First-principles data

In the lab, TiBa2O4 (P21/c) shows a density of 5.3 g/cm³ (pycnometric). Calculations on beta-TiBa2O4 with HSE06 hybrid DFT yield a computed minimum vertical gap between the valence and conduction bands of 5.87 eV, a mass density of 5.15 g cm⁻³ and a ΔE vs. competing phases of -41 meV atom⁻¹.

Calculations on TlNaSe2 in R-3m, #166 with HSE06 hybrid DFT yield a computed minimum vertical gap between the valence and conduction bands of 0.97 eV.

Calculations on Ir2PtK2Te6 in R-3, #148 (spin polarisation off) with r²SCAN+rVV10 yield a computed minimum vertical gap between the valence and conduction bands of 1.07 eV.

Calculations on TlLiCs2F6 in Fm-3m, #225 with HSE06 hybrid DFT yield a computed minimum vertical gap between the valence and conduction bands of 5.45 eV.

With HSE06 hybrid DFT, we obtain for SnPbMgSr3 in Pmc21, #26 a computed minimum vertical gap between the valence and conduction bands of 0.30 eV and a ΔE vs. competing phases of 32 meV atom⁻¹.

Calculations on AuLu2O2F3 in R-3m, #166 with HSE06 hybrid DFT yield a computed minimum vertical gap between the valence and conduction bands of 4.10 eV, a mass density of 8.88 g cm⁻³ and a ΔE vs. competing phases of 124 meV atom⁻¹.

Calculations on MnNa2Cl6 in R-3, #148 with r2SCAN meta-GGA yield a computed minimum vertical gap between the valence and conduction bands of 1.83 eV.

In experiments on Hg3Te2I2 (C2/c), the band gap is 1.93 eV (direct). With HSE06 hybrid DFT, we obtain for Hg3Te2I2 in I213, #199 a computed minimum vertical gap between the valence and conduction bands of 2.55 eV.

With HSE06 hybrid DFT, we obtain for MgTl2O4 in P4122, #91 a computed minimum vertical gap between the valence and conduction bands of 1.17 eV and a mass density of 8.74 g cm⁻³.

With HSE06 hybrid DFT, we obtain for ordered Cs0.5K0.5Au in C2/c, #15 a computed minimum vertical gap between the valence and conduction bands of 1.51 eV.

Calculations on ordered Cd0.5Zn0.5Te in P-4m2, #115 with r2SCAN meta-GGA yield a computed minimum vertical gap between the valence and conduction bands of 1.35 eV.

Calculations on V4Mn3Cs3O16 in P-1, #2 with r²SCAN+U yield a computed minimum vertical gap between the valence and conduction bands of 1.06 eV.

With HSE06 hybrid DFT, we obtain for LuTlF6 in P21/m, #11 a computed minimum vertical gap between the valence and conduction bands of 5.06 eV.

Calculations on Pd4K3F12 in P4/mmm, #123 with HSE06 hybrid DFT yield a computed minimum vertical gap between the valence and conduction bands of 1.52 eV.

Calculations on NiK2Br6 in P-3m1, #164 with HSE06 hybrid DFT yield a computed minimum vertical gap between the valence and conduction bands of 1.10 eV.

Calculations on Sm30O46 in Cm, #8 with HSE06 hybrid DFT (remark: 4f levels left out) yield a computed minimum vertical gap between the valence and conduction bands of 5.24 eV.

When Sr2SiS4 (P21/m) is measured, the optical gap is 4.35 eV (roughly, the onset of absorption, at an unstated temperature, by diffuse reflectance, on a powder). With HSE06 hybrid DFT, we obtain for Sr2SiS4 in Fd-3m, #227 a computed minimum vertical gap between the valence and conduction bands of 1.58 eV.

Calculations on SnMgP2 in I-42d, #122 with r²SCANh yield a computed minimum vertical gap between the valence and conduction bands of 2.29 eV, a mass density of 3.42 g cm⁻³ and a ΔE vs. competing phases of -10 meV atom⁻¹.

With HSE06+D3, we obtain for Pt2GeS6 in P-31m, #162 a computed minimum vertical gap between the valence and conduction bands of 1.62 eV, a mass density of 6.68 g cm⁻³ and a ΔE vs. competing phases of -25 meV atom⁻¹.

With HSE06 hybrid DFT, we obtain for NaBrF4 in I4/mcm, #140 a computed minimum vertical gap between the valence and conduction bands of 4.85 eV.

With HSE06 hybrid DFT, we obtain for Ag3BiS3 in P-1 a computed minimum vertical gap between the valence and conduction bands of 1.94 eV.

With HSE06 hybrid DFT, we obtain for TmLiS2 in R-3m, #166 (remark: 4f levels left out) a computed minimum vertical gap between the valence and conduction bands of 4.14 eV.

With r²SCAN+U, we obtain for Y2Mn6O9 in C2/m a computed minimum vertical gap between the valence and conduction bands of 2.70 eV.

Calculations on ZnFe4GaO8 in R3m with r²SCAN+U yield a computed minimum vertical gap between the valence and conduction bands of 0.65 eV.